## Ru2AlB2 [Cmmm]
PBEsol results
mean atomic volume: 10.4 Å³/atom

## Rb2Al2As2O [C2/m]
MACE-MPA-0 (machine-learned potential) results
mean atomic volume: 24.6 Å³/atom

## barium chromate(V) (Ba3Cr2O8) [R-3m]
SevenNet-0 (machine-learned potential) results
mean atomic volume: 16.4 Å³/atom
measured: volume = 15.74 Å³/atom (diffraction)

## VRhCoPt [Pmmm]
LDA results
mean atomic volume: 12.5 Å³/atom

## NbAg2 [P6/mmm]
TPSS results
mean atomic volume: 17.0 Å³/atom

## InTa3Bi5 [P6/mmm]
PBEsol results
mean atomic volume: 27.9 Å³/atom

## hafnium nitride (HfN) [P63/mmc], -1.5% [0001] uniaxial strain
PBEsol results
mean atomic volume: 11.4 Å³/atom
measured: unstrained HfN (Fm-3m): volume = 11.53 Å³/atom (diffraction)

## Zr2AuNiCu2In2 [P-4m2]
r2SCAN results
mean atomic volume: 16.9 Å³/atom

## cerium oxyfluoride (CeOF) [P63/mmc]
PBEsol results
mean atomic volume: 13.0 Å³/atom

## W3SnSe8 [P-6m2]
r²SCAN+D3(BJ) results
mean atomic volume: 21.7 Å³/atom

## KCdCO3Cl [P-6m2]
LDA results
mean atomic volume: 15.7 Å³/atom

## Mg2Cd3Se3Te2 [R3m], -1.5% biaxial strain in the (10-10) plane
PBEsol results
mean atomic volume: 29.4 Å³/atom

## orthorhombic tantalum(V) nitride, +1.5% [001] uniaxial strain
PET-OMat-S (machine-learned potential) results
mean atomic volume: 13.1 Å³/atom
measured: unstrained Ta3N5 (Cmcm): volume = 12.82 Å³/atom (diffraction)

## La2IrIn8 [P4/mmm]
PBEsol results
mean atomic volume: 24.4 Å³/atom
measured: volume = 24.79 Å³/atom (293 K, diffraction)

## WV3S2Se6 [P3m1]
rev-vdW-DF2 results
mean atomic volume: 19.5 Å³/atom

## Ir2Ni4In2C [P4/mmm]
PBEsol results
mean atomic volume: 12.7 Å³/atom

## RbKZrCl6 [I-4]
PBEsol results
mean atomic volume: 28.6 Å³/atom

## NpPd2Si2 [I4/mmm], ε_biax = +3.6% in the (110) plane
PBEsol results
remark: not the ground state
mean atomic volume: 17.1 Å³/atom

## WSTe [P2/m]
rVV10 results
mean atomic volume: 22.1 Å³/atom

## A15 Cr3Ru
PET-OMat-S (machine-learned potential) results
mean atomic volume: 12.4 Å³/atom

## RuFe2ZnC [P4/mmm], +2.4% uniaxial strain along [001]
WC results
mean atomic volume: 11.4 Å³/atom

## Zr3PtPdNiAl3 [P-6]
PBEsol results
mean atomic volume: 16.8 Å³/atom

## Co2PtNi [Pmma], at 2 GPa
EAM (force field) results
mean atomic volume: 11.7 Å³/atom

## InCr4NiSe8 [F-43m], +1.5% uniaxial strain along [001]
MACE-MPA-0 (machine-learned potential) results
mean atomic volume: 21.3 Å³/atom